DFT results

| Crystal | Space group | Case | Theory | Calculated lowest direct band-gap energy E_dir [eV] | measured |
|---|---|---|---|---|---|
| molybdenum disulfide (MoS2) | - | 2D sheet, on the lattice of MoSe2 | HSE06 | 1.804 | - |
| Mo3S6Se2W | Pm, no. 6 | +0.5% uniaxial strain along [010] | PBE0@PBE | 2.581 | - |
| hexagonal InGaO3 | P63/mmc | +0.5% uniaxial strain along [0001] | PBEsol | 1.726 | unstrained InGaO3 (β-Ga2O3 type, C2/m): band gap 3.3 eV (approximate) |
| SnSi3O8 | C2/m | -2% biaxial strain in the (010) plane | HSE06@PBE | 5.618 | - |
| C5Ge | P3m1, no. 156 | on the lattice of SiC5 | PBEsol | 2.546 | - |
| rock-salt YN | Fm-3m | - | GW (G0W0@PBE) | 1.061 | smallest direct gap 1.45 eV (powder, optical absorption edge) |
| MgSc2PbO6 | P-6m2 | - | LDA | 0.923 | - |
| GeN4PbSi | Pm, no. 6 | - | PBEsol | 0.476 | - |
| beta-quartz GeO2 | P6222 | - | r2SCAN+D3(BJ) | 4.144 | GeO2 (rutile, P42/mnm): optical gap 5.35 eV (direct-allowed transition) |
| InSbSe2 | P3m1 | - | PBE | 1.065 | - |
| cubic perovskite strontium titanate | - | -4.5% uniaxial strain along [111], other dimensions held | GW (G0W0@PBE) | 3.480 | unstrained SrTiO3 (cubic perovskite, Pm-3m): smallest direct gap 3.75 eV |
| diopside (calcium magnesium metasilicate) | - | +2% biaxial strain in the (001) plane, other dimensions held | HSE06@PBE | 6.956 | - |